Simulation summary

- RaIrPtSe₂O₄ [C2]: GGA-PBEsol cell volume per atom 18.6 Å3/atom
- Bi₃Se₃O [P6₃/m]: r²SCAN cell volume per atom 28.6 Å3/atom
- Fe₅Co₄ [I4/mmm]: GGA-PBEsol cell volume per atom 11.0 Å3/atom
- Ti₃Cu₄Al₂ [P-3m1]: SevenNet-l3i5 (machine-learned potential) cell volume per atom 14.0 Å3/atom
- W₂SnTe₄Se₂ [P1]: rev-vdW-DF2 cell volume per atom 26.9 Å3/atom
- LaCrCl₃F₃ [Fmm2]: HSE cell volume per atom 25.0 Å3/atom
- zircon-type LuVO₄ [I4₁/amd]: GGA-PBEsol cell volume per atom 12.7 Å3/atom; vs experimental value: volume 12.80 Å³/atom (298 K, diffraction)
- tetragonal Na₃SbS₄: r2SCAN+D3(BJ)-ATM cell volume per atom 22.6 Å3/atom; vs experimental value: volume 23.39 Å³/atom (diffraction)